DFT results

According to optB88-vdW, wurtzite SnC [P63mc] (+0.75% biaxial strain in the (0001) plane) has a calculated Eg (direct) of 0.586 eV.
At the GGA-PBE level, orthorhombic Zn3O2S [Imm2] (pressurized to 6 GPa) shows a distance from Zn to its farthest first-shell neighbor of 2.003 Å and a volume change of -5.048 %.
At the DFT-LDA level, monoclinic Ti2NiCu [P2_1/m] shows a length of lattice vector a of 6.038 Å, a b lattice parameter of 3.017 Å, a unit-cell edge length c of 6.451 Å, a mass per unit volume of 6.965 g/cm3, a mean NN distance of 2.473 Å and a β (conventional cell) of 117.8 °.
According to HSE06@PBE, monoclinic SnPSe3 [C2/m] has a calculated band gap Eg of 0.78 eV. Experiment gives SnPSe3 (Pc) a band gap of 2.0 eV (77 K).
At the PBE+D3(BJ) level, ZnIn2Se4 [I-4] (+1% biaxial strain in the (001) plane) shows a calculated Eg (direct) of 1.052 eV. Experiment gives unstrained ZnIn2Se4 (thiogallate, I-4) a smallest direct gap of 1.82 eV (300 K, optical).
According to SevenNet-l3i5 (machine-learned potential), rhombohedral ordered Si0.5Sn0.5 [R-3m] has a mean atomic volume of 27.1 Å³ per atom.
At the PW91 level, BiFe2SbO6 [Cm] (+2% biaxial strain in the (100) plane) shows a magnetic moment per atom of 1.00 μB per atom.
According to r²SCAN, triclinic RbNi2O3 [P-1] has a largest on-site spin moment of 1.070 Bohr magnetons.
At the GGA-PBE level, a two-dimensional structure of MoReS2Se2 (under an in-plane biaxial strain of +0.8%) shows a workfunction of 4.33 eV.
According to PBE0@PBE, monoclinic LiTaO3 [C2/c] (-3% (100) biaxial strain) has a calculated Eg (direct) of 6.717 eV. As measured, unstrained LiTaO3 (R3c) has a smallest direct gap of 4.9 eV (298 K).
At the DFT-LDA level, a sheet of SnGeSeTe (-1.6% uniaxial strain along a shortest lattice vector) shows a strain-induced change in total energy of 1.070 meV/atom and a uniaxial stress (tension positive) of -0.929 N/m.
According to DFT-LDA, trigonal TaSi2C3 [P3m1] has an average DOS within approximately ±0.2 eV of the Fermi level of 0.329 states/eV per atom.
According to SevenNet-0 (machine-learned potential), cubic LaPdCdCu [F-43m] (remark: without LO-TO splitting) has a maximum zone-center phonon frequency (no LO-TO splitting) of 104 cm-1.
According to GW (G₀W₀@PBE), monoclinic WSSe [Cm] (uniaxially strained by +3% along [010]) has a calculated Eg (direct) of 1.875 eV. Experiment gives WSSe (alloy, P63/mmc) an optical gap of 1.77 eV (1 layer, micro-photoluminescence peak).
According to PBE0@PBE, La2LuAlO6 [C2/m] (-1.2% uniaxial strain along [010]) has a calculated Eg (direct) of 6.936 eV.
According to GGA-PBE, LiRuGa2 [Fm-3m] has a length of lattice vector a of 6.068 Å, a mass per unit volume of 7.358 g/cm3 and a mean NN distance of 2.627 Å. When LiRuGa2 (Fm-3m) is measured, a = 6.077 Å (diffraction).
At the r²SCAN level, tetragonal RhNiCuAl3 [P4mm] shows an average DOS within approximately ±0.2 eV of the Fermi level of 0.289 states/eV per atom.
According to GGA-PBEsol, Ru2CoNiSi8 [Cm] (-2% uniaxial strain along [010]) has a length of lattice vector a of 12.50 Å, a b lattice parameter of 3.688 Å, a unit-cell edge length c of 7.056 Å, a mass per unit volume of 5.578 g/cm3, a mean NN distance of 2.310 Å and a shortest Si–X distance (X in the first shell) of 2.257 Å.
At the MS2 level, trigonal Pb3Hg3S3TeSe2 [P31m] shows a calculated band gap Eg of 0.54 eV.
According to GGA-PBEsol, orthorhombic PtSi [Pnma] (+1% uniaxial strain along [100]) has a length of lattice vector a of 5.641 Å, a b lattice parameter of 3.594 Å, a unit-cell edge length c of 5.899 Å, a mass per unit volume of 12.39 g/cm3, a mean NN distance of 2.427 Å and a shortest Si–X distance (X in the first shell) of 2.427 Å. As measured, PtSi (Pnma) has a = 5.61, b = 3.6, c = 5.95 Å (powder, X-ray diffraction, on the paper's own axes). As measured, unstrained PtSi (MnP type, Pnma) has a density of 12.4 g/cm³.
At the DFT-LDA level, hexagonal GaSc5N6 [P-6m2] shows a directionally averaged hole effective mass (harmonic mean) of 0.307 m0.
According to GGA-PBEsol, orthorhombic TiTa [Cmmm] (+3% (001) biaxial strain, out-of-plane dimension fixed) has a mean NN distance of 2.835 Å, a shortest Ti–X distance (X in the first shell) of 2.835 Å and a distance from Ti to its farthest first-shell neighbor of 2.891 Å.
According to PET-OMat-S (machine-learned potential), monoclinic Ni3Sn2Bi2 [C2/m] (-3% (010) biaxial strain) has a strain-induced change in total energy of 12.59 meV/atom and an average in-plane normal stress (+ tensile, − compressive) of -3.654 GPa.
At the PBE+D3(BJ) level, monoclinic MgSn5O6 [Pm] (pressurized to 5 GPa) shows a directionally averaged hole effective mass (harmonic mean) of 0.796 m0.
At the GGA-PBEsol level, HgMnSeTe [P3m1] (remark: without LO-TO splitting) shows a maximum zone-center phonon frequency (no LO-TO splitting) of 190 cm-1.
At the PBE+U level, monoclinic Ba5Fe4CO13 [Pm] shows an E_f of -2.42 eV per atom.
At the PBE+U level, monoclinic Ba2Fe7Cd3O14 [C2/m] shows a mean atomic volume of 14.2 Å³ per atom.
At the GGA-PBE level, Sr2Mn2SiGe [Pmm2] (remark: doubtful: it includes the strain energy of another functional's geometry) shows an E_f of -0.10 eV per atom.
According to GGA-PBEsol, tetragonal ordered Ba0.5Sr0.5ZrO3 [P4/mmm] has a mass per unit volume of 5.796 g/cm3, a mean NN distance of 2.252 Å, a length of lattice vector a of 5.887 Å, a unit-cell edge length c of 4.161 Å and an average of the 6 shortest interatomic distances from the Zr site of 2.081 Å.
At the GGA-PBE level, MgNi4S6 [R-3] (remark: doubtful: it includes the strain energy of another functional's geometry) shows an E_f of -0.40 eV per atom.
According to GGA-PBE, rhombohedral NiCuAl2 [R3m] has an average DOS within approximately ±0.2 eV of the Fermi level of 0.461 states/eV per atom, a direction-averaged Drude plasma frequency of 5.913 eV, a basal-plane Drude plasma energy ħω_p of 5.640 eV, a ħω_p,c of 6.424 eV, a bulk resistivity × MFP, directional mean of 10.37 10⁻¹⁶ Ω m² and a bulk resistivity × MFP, basal plane of 10.37 10⁻¹⁶ Ω m².
According to GGA-PBE, trigonal PdNi [P-3m1] has a mean atomic volume of 13.4 Å³ per atom.